Computed values

Interstitial Cl in beta-SnS (space group Cmcm) was studied in a hydrogen-like model (on r2SCAN+rVV10's band mass) (remark: a hydrogen-like estimate), where its donor level below the CBM (HSE06) equals 0.00 eV and its HSE06 depth of the defect's deepest level from the nearer band edge equals 0.00 eV.

Within r²SCAN, Zr6Ti4Al3Sb3 (space group P-62m) is found to have a D_calc of 6.19 g/cm^3, an energy relative to competing phases of -5 meV per atom, a cohesive energy per atom of 5.09 eV atom⁻¹ and a total DOS at the Fermi energy of 0.52 per eV per atom.

Lu3Co2Si3 (space group Cmcm) was studied in r²SCAN, where its largest local moment equals 0.99 Bohr magnetons, its μ_0M_s equals 0.00 T, its absolute spin polarisation at the Fermi level equals 0.00 % and its energy gain of the FM state over the most stable alternative spin configuration equals -5 meV per magnetic atom.

Mg7ReO6(O2)5 (space group P1) was studied in r²SCAN, where its largest local moment equals 0.48 Bohr magnetons, its μ_0M_s equals 0.05 T and its energy gain of the FM state over the most stable alternative spin configuration equals 2 meV per magnetic atom.

Within r²SCAN, a (001)-oriented surface of Cs2Pd3S4 (space group Fmmm) is found to have an ionization energy of 3.52 eV.

Ruddlesden–Popper Sr4Ti3O10 was studied in r2SCAN+rVV10, where its D_calc equals 5.11 g/cm^3, its energy relative to competing phases equals 0 meV per atom and its cohesive energy per atom equals 6.49 eV atom⁻¹.

Mn31MoN32 (space group I4/mmm) was studied in r²SCAN, where its D_calc equals 6.32 g/cm^3, its energy relative to competing phases equals 21 meV per atom, its cohesive energy per atom equals 4.62 eV atom⁻¹ and its total DOS at the Fermi energy equals 0.31 per eV per atom.

Within r²SCAN, Li2CdSiO4 (space group Pnma) is found to have a shear modulus μ of 43 GPa and a Young's modulus E of 110 GPa.

Within r²SCAN, RbZn4(BO3)3 (space group P2/c) is found to have a separation between the STH level and the top of the valence band of 1.81 eV and a self-trapping energy for holes of 0.70 eV.

Ti3SiN2 (space group P6_3/mmc) was studied in r²SCAN, where its shear modulus μ equals 138 GPa and its Young's modulus E equals 341 GPa.

Within r2SCAN+U, La3TmCu28O48 (space group Fm-3) is found to have a D_calc of 6.74 g/cm^3 and an energy relative to competing phases of 90 meV per atom.

Mg2In2Te5 (space group P-3m1) was studied in r²SCAN, where its net magnetic moment μ equals 0.00 μB per atom.

Within r²SCAN, MnSi2 (space group I4/mmm) is found to have a largest local moment of 1.44 Bohr magnetons, a μ_0M_s of 0.00 T, an absolute spin polarisation at the Fermi level of 0.00 % and an energy gain of the FM state over the most stable alternative spin configuration of -19 meV per magnetic atom.

YPt2Si2 (space group P4/nmm) was studied in r²SCAN, where its bulk modulus K equals 167 GPa.

Ca2VPt7P3 (space group I-4m2) was studied in r²SCAN (remark: the magnetic order is undecided), where its largest local moment equals 1.91 Bohr magnetons, its μ_0M_s equals 0.00 T, its absolute spin polarisation at the Fermi level equals 0.00 % and its energy gain of the FM state over the most stable alternative spin configuration equals -3 meV per magnetic atom.

SbSe2 (space group C2/m) (scheme: MBD-FI, parts: layers) was studied in HSE06 without dispersion (on r2SCAN+D4's structures), where its HSE06 exfoliation energy without dispersion correction equals 2.0 meV/Å^2.

Ti3Ga2N (space group P4_132) was studied in PBEsol, where its shear modulus μ equals 108 GPa and its Young's modulus E equals 268 GPa.

Li3Al4O7(OH) (space group P1) (NSP calculation) was studied in r²SCAN, where its atomic volume equals 10.5 Å³ per atom.

Within HSEsol, Ca8Y7Bi8InSe32 (space group C2/m) is found to have a computed electronic band gap of 1.56 eV.

BiCu3Ni4O12 (space group Im-3) was studied in r²SCAN, where its D_calc equals 7.35 g/cm^3, its energy relative to competing phases equals 7 meV per atom, its cohesive energy per atom equals 4.28 eV atom⁻¹ and its total DOS at the Fermi energy equals 0.17 per eV per atom.

Nd5Tl2Te2 (space group Cmce) was studied in r2SCAN+rVV10 (remark: 4f levels left out), where its computed electronic band gap equals 0.00 eV.

Within r²SCAN, a (201)-oriented surface of Ba2MnRuO6 (space group C2/m) is found to have a surface energy of 0.88 J/m².

When FeGaO3 (Pna21) is measured, the density is 5330 kg/m³. When FeGaO3 (rhombohedral, R3c) is measured, the band gap is 2.26 eV (film, nanostructure, UV-vis absorption). orthorhombic FeGaO3 (space group Pna21) was studied in HSE06, where its computed direct band gap equals 3.86 eV, its D_calc equals 5.54 g/cm^3 and its energy relative to competing phases equals 9 meV per atom.

Within r²SCAN, a (112)-oriented surface of MgPtIn (space group Pnma) is found to have a work function Φ of 4.09 eV.